Calculated properties

Calculations on C_N in filled β-Mn-type Pd2Mo3N (1 out of 4) with vdW-DF3-opt1 yield an electronic DOS in a window of about ±0.4 eV centered on the Fermi energy of 0.601 states/eV per atom.

As measured, bulk In0.5Ga0.5P (alloy, F-43m) has a band gap of 1.9 eV (295 K). Calculations on an ordered In0.5Ga0.5P(010) slab in Cm (10.0 Å slab) with DFT-HSE06 yield a computed band-gap energy of 1.69 eV.

With DFT-r2SCAN, we obtain for GaRhIrCa2 in C2 an electronic DOS in a window of about ±0.4 eV centered on the Fermi energy of 0.430 states/eV per atom, an isotropic shear modulus μ (Hill approximation) of 39.54 GPa, an isotropic Young's modulus in the Voigt–Reuss–Hill (VRH) scheme of 103.9 GPa, a polycrystalline Poisson's ratio ν (Hill average) of 0.314, a longitudinal sound speed in the polycrystalline material of 4.475 km/s and an isotropic aggregate V_S of 2.332 km/s.

Calculations on Au substituting for Cu in CuNb2O6 in P-1 (1 in 4) with DFT-PBEsol (remark: not the ground state; doubtful: two programs disagree under PBEsol) yield a total spin moment m_s of the cell of 2 μ_B.

Experimentally, HgPo (Fm-3m) has a volume of 30.52 Å³/atom (diffraction). With DFT-PBEsol, we obtain for NaCl-type mercury polonide an average volume per atom of 29.2 A^3/atom.

With DFT-r2SCAN, we obtain for a (100) film of CaCuP2 (about 10 Å thick (on the ordered crystal's own axes)) (remark: doubtful) an electronic DOS in a window of about ±0.2 eV centered on the Fermi energy of 0.328 states/eV per atom.

Calculations on Sn_As (site 2 of 2) in ordered InAs0.75Sb0.25 in Pmm2 (1 out of 12) with DFT-PBEsol yield a substitution energy of 1.08 eV.

Calculations on neutral La_Mg (next to 4 La, 4 Mg and 6 Zn) in ordered Mg1.5Zn1.5La in R3m (relative to the pure elements, supercell of 32 atoms) with DFT-HSE06 (remark: doubtful: it includes the strain energy of another functional's geometry) yield a defect formation enthalpy ΔH_f of 1.33 eV.

Calculations on AlBiO3 in Pnma with SevenNet-l3i5 (machine-learned potential) yield an enthalpy of formation of -2.08 eV per atom.

With DFT-PBEsol, we obtain for Pt substituting for Ta in rock-salt TaC in Fm-3m (1 in 16) a substitution energy of 5.55 eV.

Calculations on a Pd2Mo(0001) slab in R-3m (13.4 Å slab) with DFT-r2SCAN yield an electronic DOS in a window of about ±0.2 eV centered on the Fermi energy of 1.012 states/eV per atom.

Calculations on Ti3HfN in Amm2 with optB86b-vdW yield a computed band-gap energy of 0.00 eV.

With DFT-r2SCAN, we obtain for PdV in P4/nmm an average volume per atom of 14.2 A^3/atom.

Calculations on a BiAgMg(110) slab in F-43m (16.4 Å slab) with PET-OMat-S (machine-learned potential) yield a specific surface energy of 0.45 J/m^2.

Calculations on AlW4Ta5 in P4/mmm with PET-OMat-S (machine-learned potential) yield a C44 of 67.53 GPa, a polycrystalline Poisson's ratio ν (Hill average) of 0.349, a longitudinal sound speed in the polycrystalline material of 4.399 km/s, an isotropic aggregate V_S of 2.117 km/s and a Debye temperature derived from elastic moduli of 275.2 K.

With DFT-r2SCAN, we obtain for Ga2S2Te in I41md a computed largest gap near E_F of 2.486 eV and a computed energy gap between occupied and unoccupied states of 2.486 eV.